PBE+D3 gives GeSi3C3Sn (P3m1, #156) (+2.4% biaxial strain parallel to (11-20)) a theoretical band gap of 0.00 eV. DFT-HSE06 predicts that Si6Ge5Sn (Cm) (+4.5% shear strain between [010] and [100]) has a theoretical band gap of 0.75 eV. rev-vdW-DF2 gives PtPdSe3S (P21) a theoretical band gap of 0.30 eV. PW91 predicts that zinc oxide (ZnO) (+3% biaxial strain parallel to (0001)) has a theoretical band gap of 0.86 eV. In the lab, unstrained ZnO (P63mc) shows a band gap of 3.2 eV (bulk). HSE06@PBE gives ordered Ge0.375Si0.625 (Cm, #8) a theoretical band gap of 1.07 eV. GW (G₀W₀@PBE) predicts that fluorite-type strontium chloride (Fm-3m, #225) ([110], [001] shear strain component = +2.25%) has a theoretical band gap of 7.55 eV. Experiment gives unstrained SrCl2 (Fm-3m) a band gap of 7.5 eV. DFT-PBEsol predicts that KBaInP2 (P-4m2) has a theoretical band gap of 0.00 eV. HSE06@PBE gives KBe2BO3F2 (R32) (at 5 GPa) a theoretical band gap of 9.37 eV. DFT (LDA) predicts that NbMo3 (P2/m, #10) has a theoretical band gap of 0.00 eV. PW91 predicts that a two-dimensional structure of Bi2GaSbTe6 (lattice fixed to that of Bi2InSbTe6) has a theoretical band gap of 0.51 eV. DFT (LDA) gives ordered In0.25Ga0.75Se (P3m1, #156) a theoretical band gap of 0.38 eV. LAK predicts that TaWNi6 (P-6m2, #187) (-2.4% biaxial (0001) strain at constant perpendicular cell length) has a theoretical band gap of 0.00 eV. BLYP predicts that Pb2ZrTiO6 (I4mm) has a theoretical band gap of 2.31 eV. DFT (LDA) gives BaSc2SnO6 (R32, #155) (under an applied pressure of 12 GPa) a theoretical band gap of 1.24 eV. PBE+D3(BJ) gives Ga2TeSe (P3m1) (+0.8% biaxial strain in the (0001) plane) a theoretical band gap of 0.21 eV. Measurements on GaTe0.5Se0.5 (alloy, monoclinic, C2/m) find a band gap of 1.8 eV (nanostructure, photoluminescence). DFT-PBEsol gives Ca3FeN3 (P6_3/m, #176) a theoretical band gap of 0.00 eV. PBE0@PBE gives ReO3-type tungsten(VI) oxide a theoretical band gap of 2.77 eV. In the lab, WO3 (P21/c) shows a band gap of 2.6 eV (bulk). DFT (LDA) predicts that Co3NiSi8 (R-3m, #166) (-3% biaxial strain parallel to (0001)) has a theoretical band gap of 0.00 eV. PBE0@PBE predicts that Mg4ZrN4 (P-43m, #215) (+1.5% biaxial (001) strain at constant perpendicular cell length) has a theoretical band gap of 4.02 eV. HSE06@PBE predicts that AgLiSO4 (P6_3, #173) (lattice fixed to that of KLiSO4) has a theoretical band gap of 4.43 eV. HSE06@PBE gives Li3PS2Se2 (Fmm2, #42) (-1.5% strain applied along the [001] axis) (remark: doubtful: the step to a band edge, which was taken from another method's bands, may not hold here) a theoretical band gap of 2.76 eV. DFT (LDA) gives Ni2InSb (P2_1, #4) (under an applied pressure of 16 GPa) a theoretical band gap of 0.00 eV. HSEsol gives Ge2BiSbTe5 (P3m1) a theoretical band gap of 0.64 eV. DFT-PBEsol predicts that SnGeSb4Se8 (Cm, #8) (+1.5% strain applied along the [100] axis) (remark: doubtful: the gap is so narrow that the bands may be crossed or inverted) has a theoretical band gap of 0.13 eV. PBE+D3 gives B4P3N (P-43m) a theoretical band gap of 0.59 eV. WC gives rock-salt LaSe (Fm-3m) a theoretical band gap of 0.00 eV. Experimentally, it has a band gap of 0 eV (NaCl type, a metal, no gap). DFT-PBEsol gives GeSi2N4 (Pm, #6) ([001], [010] shear strain component = +1.12%) a theoretical band gap of 3.63 eV. GW (G₀W₀@PBEsol) predicts that wurtzite GaAs (P63mc) has a theoretical band gap of 1.15 eV. In the lab, GaAs (phase not stated) shows a band gap of 1.42 eV (298 K, direct, high purity). HSE06@PBE gives ordered GaAs0.75P0.25 (Cm, #8) a theoretical band gap of 1.50 eV. In experiments on GaAs0.75P0.25 (alloy, F-43m), the band gap is 1.72 eV (film, photoluminescence). DFT-PBE gives ordered SnS0.5Se0.5 (P2_1/c, #14) (remark: doubtful) a theoretical band gap of 0.76 eV. DFT-HSE06 predicts that zinc-blende mercury sulfide has a theoretical band gap of 0.25 eV. Measurements on HgS (F-43m) find an optical gap of 0.54 eV (film, absorption edge from transmission and reflection). PBE+D3(BJ) predicts that Nb2S2TeSe (R3m, #160) (+1.5% biaxial (0001) strain at constant perpendicular cell length) has a theoretical band gap of 0.00 eV.